GdV$_{2}$O$_{4}$ [Pnma]; HSE06; calculated electronic band gap 0.76 eV
BaGaAlO4 [C2]; DD-RSH-CAM with spin-orbit coupling; calculated electronic band gap 7.46 eV
Ba3SrNb2O9 [P-3m1]; DD-r2SCANH with spin-orbit coupling; calculated electronic band gap 5.39 eV
LaMg$_{4}$O(BO$_{3}$)$_{3}$ [Cm]; r2SCAN; calculated electronic band gap 4.43 eV
Ra$_{8}$In$_{8}$O$_{19}$ [Cm]; HSE06; calculated electronic band gap 2.08 eV
Cu$_{2}$MgGeTe$_{4}$ [I$\bar{4}$2m]; HSE06; calculated electronic band gap 0.88 eV
Mg$_{3}$MoN$_{4}$ [Pmn2$_{1}$]; DD-r2SCANH with spin-orbit coupling; calculated electronic band gap 4.91 eV
Nb2OsB2 [P4/mnc]; r2SCAN; calculated electronic band gap 0.00 eV
CuBSeS [Cc]; r2SCANh; calculated electronic band gap 2.27 eV
As$_{3}$Te$_{2}$ [R$\bar{3}$m]; r2SCAN+rVV10; calculated electronic band gap 0.00 eV
chalcopyrite LiAlTe$_{2}$; r2SCAN; calculated electronic band gap 2.77 eV
Sc$_{3}$CrO$_{6}$ [R$\bar{3}$]; r2SCAN+U; calculated electronic band gap 3.27 eV
LaOS [Cmce]; r2SCAN; calculated electronic band gap 1.83 eV; vs lab value: optical gap = 2.56 eV (the onset of absorption within the sulphur pairs, at an unstated temperature, by diffuse reflectance, on a powder)
PtSO$_{4}$ [C2/c]; r2SCAN; calculated electronic band gap 2.24 eV
AgAuO$_{2}$ [P2$_{1}$/c]; HSE06; calculated electronic band gap 1.82 eV
Ba$_{2}$ZrS$_{4}$ [I4/mmm]; DD-r2SCANH with spin-orbit coupling; calculated electronic band gap 1.73 eV
antiperovskite Ca$_{3}$SbN; HSE06; calculated electronic band gap 1.09 eV
Cu2CdSiSe2S2 [C2]; DD-r2SCANH with spin-orbit coupling; calculated electronic band gap 1.95 eV
Cu2ZnSiTe2Se2 [C2]; DD-r2SCANH with spin-orbit coupling; calculated electronic band gap 1.20 eV
MgInAlTe$_{4}$ [I$\bar{4}$]; r2SCAN; calculated electronic band gap 1.83 eV
Mg$_{3}$Al$_{2}$Se$_{6}$ [R$\bar{3}$m]; TASK; calculated electronic band gap 2.95 eV
Ni$_{3}$Se$_{8}$ [R$\bar{3}$]; r2SCAN; calculated electronic band gap 0.00 eV
Ag$_{2}$CdSiTe$_{4}$ [I$\bar{4}$]; HSE06; calculated electronic band gap 1.48 eV
Ca7Tl2AlO2 [Cmmm]; vdW-DF-cx; calculated electronic band gap 0.00 eV
Li$_{4}$PbO$_{4}$ [Cmcm]; HSE06; calculated electronic band gap 3.01 eV
Mg$_{3}$WN$_{4}$ [Pmn2$_{1}$]; HSE06; calculated electronic band gap 4.85 eV
K$_{3}$SbO$_{4}$ [P2/c]; r2SCANh; calculated electronic band gap 3.59 eV
2H-CdI2 [P-3m1]; HSE06; calculated electronic band gap 3.28 eV; vs lab value: band gap = 3.48 eV (an indirect gap, at 77 K, by optical absorption, on a single crystal)
Sc$_{3}$CO$_{2}$ [Immm]; r2SCAN; calculated electronic band gap 0.00 eV
ferberite (FeWO$_{4}$); r2SCAN+U+rVV10; calculated electronic band gap 1.76 eV
Mg$_{3}$Sb$_{2}$ [P$\bar{3}$m1]; HSE06; calculated electronic band gap 0.62 eV; vs lab value: band gap = 0.82 eV (hexagonal)
wurtzite LiCl; HSE06; calculated electronic band gap 7.41 eV; vs lab value: LiCl (Fm-3m): band gap = 9.4 eV